Calculations on tetragonal PbCsBrCl2 (P4/mmm) (uniaxially strained by +0.75% along [001]) with DFT (r2SCAN) yield a conduction-band effective mass of 0.23 m_0.
Calculations on tetragonal scandium gallium nitride Sc2GaN3 (I4/mmm) with DFT (r2SCAN) yield a lowest zone-center optical phonon frequency (negative if imaginary) of 50.57 cm^-1.
With LAK, we obtain for FePtNi2 (Pmma) a magnetic moment of 1.33 Bohr magnetons per atom.
Calculations on InGaAl2O6 (R3) (-3.6% biaxial strain in the (0001) plane, other dimensions held) with GW (G0W0 from PBE) yield a calculated band gap of 5.62 eV.
With GW (G0W0 from PBE), we obtain for trigonal gallium aluminum nitride Ga3AlN4 (P3m1) (uniaxially strained by +2% along [0001]) a calculated lowest direct bandgap of 3.131 eV. In experiments on Ga3AlN4 (alloy, P63mc), the band gap is 3.95 eV (film, 106 nm, 300 K, spectroscopic ellipsometry).
Calculations on trigonal Sn2TiS3Se3 (P3m1) (under biaxial strain of +2.4% in the (0001) plane) with optB86b-vdW yield a calculated band gap of 0.19 eV.
Calculations on orthorhombic potassium lithium zirconium sulfide KLiZrS3 (Cmcm) with PET-OMAD-S+D3(BJ) (machine-learned potential) yield a heat of formation of -1.66 eV/atom.
Calculations on Ca3AsSb (Pmm2) with DFT-PBE yield a cell parameter a of 4.793 Å, a b-axis length of 5.288 Å, a lattice constant c of 7.237 Å, a mass density of 2.869 g/cm³, a mean nearest-neighbour (NN) spacing of 3.005 Å and a shortest center-to-vertex distance in the As coordination polyhedron of 2.947 Å.